Simulation summary

* chalcopyrite zinc silicon arsenide [I-42d]: evGW0 calculated electronic band gap 1.96 eV; vs measured: band gap = 1.74 eV (chalcopyrite, 300 K)
* Ra3ZnO4 [R-3c]: TASK calculated electronic band gap 3.14 eV
* RbTl3(TeO3)2 [P321]: HSE06 hybrid DFT calculated electronic band gap 3.60 eV
* Pt (platinum) [Im-3]: r2SCAN meta-GGA calculated electronic band gap 0.00 eV; vs measured: Pt (Fm-3m): band gap = 0 eV (a metal, no gap)
* ZnBe3Se4 [P-43m]: HSE06 hybrid DFT calculated electronic band gap 3.54 eV
* LaBiV2O8 [I-4m2]: HSE06 hybrid DFT calculated electronic band gap 4.57 eV
* Li2CuSb [F-43m]: an optimally tuned hybrid with spin-orbit coupling calculated electronic band gap 0.73 eV
* ThTc2Si2 [I4/mmm]: r2SCAN meta-GGA calculated electronic band gap 0.00 eV
* SrAlGeF [P3m1]: DD-RSH-CAM with spin-orbit coupling calculated electronic band gap 1.14 eV
* SrCaCr(PO4)2 [P-1]: r2SCAN+U calculated electronic band gap 3.20 eV
* YScZn [Pnma]: r2SCAN+rVV10 calculated electronic band gap 0.00 eV
* SrRuO4 [I41/a]: HSE06 hybrid DFT calculated electronic band gap 2.18 eV
* NbSbO5 [C2/c]: DD-RSH-CAM with spin-orbit coupling calculated electronic band gap 4.96 eV
* β-NaFeO2-type lithium thioindate: an optimally tuned hybrid with spin-orbit coupling calculated electronic band gap 4.01 eV; vs measured: band gap = 3.57 eV (298 K)
* SrCa2Si2As4 [C2/c]: r2SCAN meta-GGA calculated electronic band gap 1.19 eV
* Ag2CdSnS4 [Pmn21]: HSE06 hybrid DFT calculated electronic band gap 1.40 eV
* Ra3WO6 [Fm-3m]: DD-r2SCANH with spin-orbit coupling calculated electronic band gap 4.73 eV
* Ca4SiO6 [R-3c]: HSE06 hybrid DFT calculated electronic band gap 5.74 eV
* ScIn3N4 [Cm]: r2SCAN meta-GGA calculated electronic band gap 1.07 eV
* La4Ti3O12 [R-3]: DD-RSH-CAM with spin-orbit coupling calculated electronic band gap 5.48 eV; vs measured: band gap = 3.95 eV (powder, diffuse reflectance onset)
* Y2CTe [R-3m]: r2SCAN meta-GGA calculated electronic band gap 0.00 eV
* Ba2P7Br [P21/m]: r2SCAN+rVV10 calculated electronic band gap 1.71 eV
* MgC4N2H4Cl2 [Cmmm]: HSE06 hybrid DFT calculated electronic band gap 3.90 eV
* Zn8TeSe7 [F-43m]: HSE06 hybrid DFT calculated electronic band gap 2.06 eV